We ran r2SCAN on monoclinic Sr₈Zn₂Ga (space group C2/m) and found that its modulus of elasticity in shear is 9.3 GPa, its Young modulus is 23.6 GPa, its Poisson ratio is 0.27, its mass density is 3.42 g/cm3, its bulk modulus is 17.1 GPa and its universal elastic anisotropy (AU) is 0.55. When orthorhombic Ca₇Pt₂Au₂ (space group Imm2) is calculated with r2SCAN, the modulus of elasticity in shear is 16.8 GPa, the Young modulus is 44.8 GPa, the Poisson ratio is 0.33, the mass density is 5.93 g/cm3, the bulk modulus is 44.3 GPa and the universal elastic anisotropy (AU) is 0.85. We ran r2SCAN+rVV10 on cubic Ca₄Bi₃ (space group I-43d) and found that its modulus of elasticity in shear is 18.8 GPa, its Young modulus is 48.5 GPa, its Poisson ratio is 0.29, its mass density is 5.92 g/cm3, its bulk modulus is 39.1 GPa and its universal elastic anisotropy (AU) is 0.38. When monoclinic BaC₂ (space group C2/c) is calculated with r2SCAN, the modulus of elasticity in shear is 10.2 GPa, the Young modulus is 28.4 GPa, the Poisson ratio is 0.39, the mass density is 3.82 g/cm3, the bulk modulus is 39.9 GPa and the universal elastic anisotropy (AU) is 5.5. In experiments on BaC2 (I4/mmm), the density is 3.9 g/cm³ (X-ray density). When Ti2PdIn (space group P21/m) is calculated with r2SCAN, the modulus of elasticity in shear is 36.5 GPa, the Young modulus is 99.8 GPa, the Poisson ratio is 0.37, the mass density is 7.59 g/cm3, the bulk modulus is 126 GPa and the universal elastic anisotropy (AU) is 4.0. When monoclinic BaB₂O₃(OH)₂ (space group P2/c) is calculated with r2SCAN, the modulus of elasticity in shear is 43.6 GPa, the Young modulus is 113 GPa, the Poisson ratio is 0.30, the mass density is 4.05 g/cm3, the bulk modulus is 91.6 GPa and the universal elastic anisotropy (AU) is 0.51. Experiment gives BaB2O3(OH)2 (phase not stated) a density of 3.3 g/cm³ (298 K). We ran r2SCAN+rVV10 on orthorhombic Ba₄AuAsO (space group Cmcm) and found that its modulus of elasticity in shear is 17.2 GPa, its Young modulus is 45.2 GPa, its Poisson ratio is 0.31, its mass density is 6.11 g/cm3, its bulk modulus is 39.8 GPa and its universal elastic anisotropy (AU) is 0.33. We ran r2SCAN on monoclinic Sc₈As₃Se₄ (space group C2/m) and found that its modulus of elasticity in shear is 53.6 GPa, its Young modulus is 132 GPa, its Poisson ratio is 0.24, its mass density is 4.71 g/cm3, its bulk modulus is 83.5 GPa and its universal elastic anisotropy (AU) is 0.56. When orthorhombic Sr₂MnSbSe₅ (space group Cmc2₁) is calculated with r2SCAN+rVV10, the modulus of elasticity in shear is 17.2 GPa, the Young modulus is 45.7 GPa, the Poisson ratio is 0.32, the mass density is 5.18 g/cm3, the bulk modulus is 43.2 GPa and the universal elastic anisotropy (AU) is 0.46. We ran r2SCAN on orthorhombic LaAu₂Zn₅ (space group Immm) and found that its modulus of elasticity in shear is 23.1 GPa, its Young modulus is 63.9 GPa, its Poisson ratio is 0.38, its mass density is 9.56 g/cm3, its bulk modulus is 89.6 GPa and its universal elastic anisotropy (AU) is 1.4. We ran r2SCAN on orthorhombic CaYNi₂Si₄ (space group Amm2) and found that its modulus of elasticity in shear is 67.4 GPa, its Young modulus is 169 GPa, its Poisson ratio is 0.25, its mass density is 4.54 g/cm3, its bulk modulus is 114 GPa and its universal elastic anisotropy (AU) is 0.27. When cubic BaCa₃Cu (space group Pm-3m) is calculated with r2SCAN, the modulus of elasticity in shear is 13.3 GPa, the Young modulus is 32.7 GPa, the Poisson ratio is 0.23, the mass density is 2.67 g/cm3, the bulk modulus is 20.1 GPa and the universal elastic anisotropy (AU) is 0.20. When orthorhombic TaW₃ (space group Immm) is calculated with r2SCAN, the modulus of elasticity in shear is 131 GPa, the Young modulus is 342 GPa, the Poisson ratio is 0.30, the mass density is 18.6 g/cm3, the bulk modulus is 290 GPa and the universal elastic anisotropy (AU) is 0.08. When Ca2NiSn2 (space group Pmmn) is calculated with r2SCAN, the modulus of elasticity in shear is 29.7 GPa, the Young modulus is 75.6 GPa, the Poisson ratio is 0.27, the mass density is 5.05 g/cm3, the bulk modulus is 55.7 GPa and the universal elastic anisotropy (AU) is 0.10. When L10 AgSbTe₂ is calculated with r2SCAN+rVV10, the modulus of elasticity in shear is 23.0 GPa, the Young modulus is 61.2 GPa, the Poisson ratio is 0.33, the mass density is 7.26 g/cm3, the bulk modulus is 60.2 GPa and the universal elastic anisotropy (AU) is 2.0. Experiment gives AgSbTe2 (Fm-3m) a density of 7.12 g/cm³ (composition possibly Ag19Sb29Te52). Experiment gives AgSbTe2 (rocksalt (B1), disordered Ag/Sb, Fm-3m) a bulk modulus of 45 GPa (powder, 300 K, high-pressure X-ray diffraction). When tetragonal WFe₄Al₅ (space group P4/mmm) is calculated with r2SCAN, the modulus of elasticity in shear is 72.5 GPa, the Young modulus is 188 GPa, the Poisson ratio is 0.29, the mass density is 6.78 g/cm3, the bulk modulus is 150 GPa and the universal elastic anisotropy (AU) is 4.5. When orthorhombic SrPdAu₂Ge (space group Imm2) is calculated with r2SCAN, the modulus of elasticity in shear is 20.4 GPa, the Young modulus is 56.8 GPa, the Poisson ratio is 0.39, the mass density is 10.4 g/cm3, the bulk modulus is 82.4 GPa and the universal elastic anisotropy (AU) is 0.55. We ran r2SCAN on orthorhombic Y₂Cu₂O₅ (space group Pna2₁) and found that its modulus of elasticity in shear is 53.2 GPa, its Young modulus is 140 GPa, its Poisson ratio is 0.32, its mass density is 5.42 g/cm3, its bulk modulus is 130 GPa and its universal elastic anisotropy (AU) is 0.36. When orthorhombic Ti₂P (space group Pnma) is calculated with r2SCAN, the modulus of elasticity in shear is 92.8 GPa, the Young modulus is 234 GPa, the Poisson ratio is 0.26, the mass density is 4.77 g/cm3, the bulk modulus is 162 GPa and the universal elastic anisotropy (AU) is 0.40. Experiment gives Ti2P (phase not stated) a density of 4.67 g/cm³ (X-ray). We ran r2SCAN on hexagonal Sr₄Ta₂O₉ (space group P6₃/m) and found that its modulus of elasticity in shear is 44.5 GPa, its Young modulus is 115 GPa, its Poisson ratio is 0.30, its mass density is 6.04 g/cm3, its bulk modulus is 91.6 GPa and its universal elastic anisotropy (AU) is 0.17. We ran r2SCAN+rVV10 on monoclinic Y₄RhTeSe₂ (space group P2/m) and found that its modulus of elasticity in shear is 35.8 GPa, its Young modulus is 91.7 GPa, its Poisson ratio is 0.28, its mass density is 6.10 g/cm3, its bulk modulus is 70.2 GPa and its universal elastic anisotropy (AU) is 0.96. We ran r2SCAN+U on monoclinic Ho₂NiB₄O₁₀ (space group P2₁/c) and found that its modulus of elasticity in shear is 130 GPa, its Young modulus is 325 GPa, its Poisson ratio is 0.25, its mass density is 6.49 g/cm3, its bulk modulus is 214 GPa and its universal elastic anisotropy (AU) is 0.04. When rhombohedral Mg₄Ag₃Sn (space group R-3m) is calculated with r2SCAN, the modulus of elasticity in shear is 18.5 GPa, the Young modulus is 50.5 GPa, the Poisson ratio is 0.36, the mass density is 5.79 g/cm3, the bulk modulus is 61.6 GPa and the universal elastic anisotropy (AU) is 7.7. When tetragonal Y₂Pt₄P₃ (space group I-4m2) is calculated with r2SCAN, the modulus of elasticity in shear is 36.5 GPa, the Young modulus is 102 GPa, the Poisson ratio is 0.39, the mass density is 11 g/cm3, the bulk modulus is 160 GPa and the universal elastic anisotropy (AU) is 1.6. We ran r2SCAN on hexagonal Nb₃AsSe₃ (space group P6₃/m) and found that its modulus of elasticity in shear is 49.2 GPa, its Young modulus is 124 GPa, its Poisson ratio is 0.26, its mass density is 6.44 g/cm3, its bulk modulus is 83.4 GPa and its universal elastic anisotropy (AU) is 0.43. We ran r2SCAN on tetragonal SrZn₂WN₄ (space group I-42m) and found that its modulus of elasticity in shear is 48.2 GPa, its Young modulus is 127 GPa, its Poisson ratio is 0.32, its mass density is 7.02 g/cm3, its bulk modulus is 104 GPa and its universal elastic anisotropy (AU) is 1.4. We ran r2SCAN+rVV10 on monoclinic LaBiIn₂Se₄ (space group P2/m) and found that its modulus of elasticity in shear is 19.4 GPa, its Young modulus is 49.9 GPa, its Poisson ratio is 0.29, its mass density is 6.20 g/cm3, its bulk modulus is 38.9 GPa and its universal elastic anisotropy (AU) is 1.9. We ran r2SCAN on tetragonal BaSm₂FeS₅ (space group I4/mcm) and found that its modulus of elasticity in shear is 38.9 GPa, its Young modulus is 98.3 GPa, its Poisson ratio is 0.26, its mass density is 5.30 g/cm3, its bulk modulus is 69.0 GPa and its universal elastic anisotropy (AU) is 0.06. We ran r2SCAN on tetragonal Rh₃Pt₅ (space group I-4m2) and found that its modulus of elasticity in shear is 92.5 GPa, its Young modulus is 246 GPa, its Poisson ratio is 0.33, its mass density is 18 g/cm3, its bulk modulus is 236 GPa and its universal elastic anisotropy (AU) is 0.33. When tetragonal La₂MoC₂ (space group P4₂/mnm) is calculated with r2SCAN, the modulus of elasticity in shear is 58.9 GPa, the Young modulus is 151 GPa, the Poisson ratio is 0.28, the mass density is 7.25 g/cm3, the bulk modulus is 113 GPa and the universal elastic anisotropy (AU) is 0.19. When orthorhombic Zr₃Zn₂Ga (space group Cmmm) is calculated with r2SCAN, the modulus of elasticity in shear is 30.8 GPa, the Young modulus is 84.6 GPa, the Poisson ratio is 0.37, the mass density is 7.12 g/cm3, the bulk modulus is 111 GPa and the universal elastic anisotropy (AU) is 13. When Sr3Au2 (space group P4/mbm) is calculated with r2SCAN, the modulus of elasticity in shear is 13.6 GPa, the Young modulus is 36.0 GPa, the Poisson ratio is 0.33, the mass density is 6.76 g/cm3, the bulk modulus is 34.5 GPa and the universal elastic anisotropy (AU) is 0.24.